Simulation summary

Hf2N2Se in P63/mmc, +0.8% biaxial strain in the (0001) plane by mBJ → m_h* (harmonic average over directions) 0.475 m0
orthorhombic BeHgZn₃Se₅ in #21, C2 configuration, 40% heteroatomic pairs by GGA-PBEsol → m_h* (harmonic average over directions) 0.217 m0
orthorhombic ZnTe (zinc telluride) in #62, at a pressure of 2 GPa by r²SCAN → atomic volume 28 Å³ per atom [measured: ZnTe (F-43m) at ambient pressure: volume = 28.08 Å³/atom (diffraction)]
rhombohedral Y₃Pd₂Sn₇ in #166 by mBEEF (remark: doubtful: it includes the strain energy of another functional's geometry) → formation energy per atom -0.5 eV per atom
chalcopyrite AGS by r²SCAN → m_e* 0.17 m0
tetragonal W₅RuNi₂ in #115 by r²SCAN → theoretical band-gap energy 0.0 eV
tetragonal CoRh₄Ni₂Cu in #99, same cell size and shape as CoPt₄Ni₂Cu by r²SCAN → D(E) averaged from about 0.2 eV below to about 0.2 eV above E_F 1.012 states/eV per atom, spin polarization P close to the Fermi level -55.01 %, highest spin magnetic moment among all atomic sites 2.261 μ_B
monoclinic MgHfZnCd in #8 by SG4 (remark: doubtful: it includes the strain energy of another functional's geometry) → formation energy per atom -0.1 eV per atom